Fe2S3 (R-3c)
functional: DFT (PBEsol)
volume per atom: 13 Å^3/atom

BaSrTi2O6 (I4mm)
functional: DFT (PBE)
volume per atom: 13 Å^3/atom

K3NaH4 (Pm-3m)
functional: PBEsol+D3
volume per atom: 20 Å^3/atom

RhPtAl2 (P4/mmm)
functional: PET-OMAD-S (machine-learned potential)
volume per atom: 14 Å^3/atom

ScTaO4 (P21)
functional: DFT (PBEsol)
volume per atom: 11 Å^3/atom

rock-salt TiN (Fm-3m)
functional: DFT-LDA
volume per atom: 9 Å^3/atom
observed: volume = 9.49 Å³/atom (diffraction)

YAgSi (P-62m)
functional: MACE-MPA-0 (machine-learned potential)
volume per atom: 20 Å^3/atom

Zn3SeTe2 (P3m1)
functional: Stillinger-Weber (force field)
volume per atom: 26 Å^3/atom

Ti2ZrSnO8 (I-4)
functional: SevenNet-l3i5 (machine-learned potential)
volume per atom: 11 Å^3/atom

TiO2 (anatase)
functional: PET-OMat-S (machine-learned potential)
volume per atom: 12 Å^3/atom
observed: volume = 11.35 Å³/atom (298 K, diffraction)

Sr2ZrRuO6 (I4/m)
functional: MACE-MPA-0 (machine-learned potential)
volume per atom: 13 Å^3/atom

Ca2PbF6 (P-3m1)
functional: SevenNet-0 (machine-learned potential)
volume per atom: 15 Å^3/atom